Simulation summary

SevenNet-0 (machine-learned potential) run on Ag1 Ru1 [P4/mmm, no. 123] finished: V/N = 15.6 A^3/atom
PET-OMAD-S (machine-learned potential) run on Cd1 Te5 Zn4 [I-4m2, no. 119], ε_[001] = +0.5%, uniaxial finished: V/N = 29.2 A^3/atom
PBE run on Cd1 Pb2 Sn3 Te6 [P4/mmm, no. 123] finished: V/N = 33.4 A^3/atom
MACE-MPA-0 (machine-learned potential) run on Ag4 Br5 Na1 [C2/m, no. 12] finished: V/N = 25.6 A^3/atom
CHGNet 0.3.0 (machine-learned potential) run on Ruddlesden-Popper strontium orthostannate [I4/mmm, no. 139] finished: V/N = 15.4 A^3/atom
PBE run on Ca1 Mo1 O8 Sr1 W1 [I-4, no. 82], +3% equibiaxial strain in (001) finished: V/N = 14.9 A^3/atom
PBEsol run on BaPd2P2 [I4/mmm], started as C2/m finished: V/N = 18.7 A^3/atom
PBEsol run on Ge1 O8 Sn1 Zr2 [Pmm2, no. 25] finished: V/N = 10.9 A^3/atom
PBEsol run on cubic perovskite rubidium cadmium fluoride finished: V/N = 17.3 A^3/atom
PBE run on Si2 Ta1 Zr1 [R-3m, no. 166] finished: V/N = 18.3 A^3/atom
PET-OMat-S (machine-learned potential) run on Cd1 Co1 O3 [P4/mmm, no. 123], at p = 6 GPa finished: V/N = 10.4 A^3/atom
optB86b-vdW run on HfTiC2 [Cmmm] finished: V/N = 11.8 A^3/atom
SevenNet-l3i5 (machine-learned potential) run on Ni2GaBi [Pmn21], +0.75% uniaxial strain along [001] finished: V/N = 16.1 A^3/atom
rev-vdW-DF2 run on GeBiSbTe4 [R3m] finished: V/N = 31.8 A^3/atom
MACE-MPA-0 (machine-learned potential) run on Co3 Cu2 [Immm, no. 71], ε_[100] = -0.8%, uniaxial finished: V/N = 11.3 A^3/atom
PBE+D4 run on 15R-SiC [R3m] finished: V/N = 10.3 A^3/atom; vs expt.: SiC (P3m1): volume = 10.35 Å³/atom (diffraction)
SevenNet-0 (machine-learned potential) run on Mg2CdZnO4 [P3m1], P3m1 order with 10% unlike pairs finished: V/N = 13.4 A^3/atom
SevenNet-0 (machine-learned potential) run on Bi4 Ca1 Cu2 Sr1 [P4mm, no. 99] finished: V/N = 27.6 A^3/atom
LDA run on Al3 As1 Sb2 [Imm2, no. 44] finished: V/N = 26.5 A^3/atom
PBE run on Nb4 O5 S5 [P-1, no. 2] finished: V/N = 23.7 A^3/atom
MACE-MPA-0 (machine-learned potential) run on Fe1 La1 Pt1 Sn2 [I-4m2, no. 119] finished: V/N = 22.6 A^3/atom
MACE-MPA-0 (machine-learned potential) run on CoAl [P213] finished: V/N = 12.1 A^3/atom
MACE-MPA-0 (machine-learned potential) run on Ni1 Pd2 Pt1 Si4 [Pm, no. 6], +0.75% equibiaxial strain in (001) finished: V/N = 14.4 A^3/atom
MACE-MPA-0+D3(BJ) (machine-learned potential) run on Al7 As4 Sb3 [R3m, no. 160], -3% equibiaxial strain in (0001) finished: V/N = 24.2 A^3/atom
PET-OMat-S (machine-learned potential) run on C4 Ta3 V1 [C2/m, no. 12] finished: V/N = 10.8 A^3/atom
PBEsol run on PdNiSi2 [P21/m] finished: V/N = 13.2 A^3/atom
PBE run on Al2 Ge2 Y1 [P-3m1, no. 164] finished: V/N = 21.1 A^3/atom; vs expt.: volume = 20.52 Å³/atom (diffraction)
SevenNet-l3i5 (machine-learned potential) run on epsilon-Hf3N2 finished: V/N = 14.0 A^3/atom
SevenNet-l3i5 (machine-learned potential) run on C1 Hf1 N1 Ti1 [R3m, no. 160] finished: V/N = 11.1 A^3/atom
SevenNet-0 (machine-learned potential) run on Ge2 O8 Si1 Zr1 [C2, no. 5], C2 chemical order, 100% hetero-pairs finished: V/N = 18.1 A^3/atom
optB88-vdW run on wurtzite InN [P63mc] finished: V/N = 16.4 A^3/atom; vs expt.: volume = 15.39 Å³/atom (diffraction)
PBEsol run on MgZnO2 [R-3m], +0.5% uniaxial strain along [11-20] finished: V/N = 9.6 A^3/atom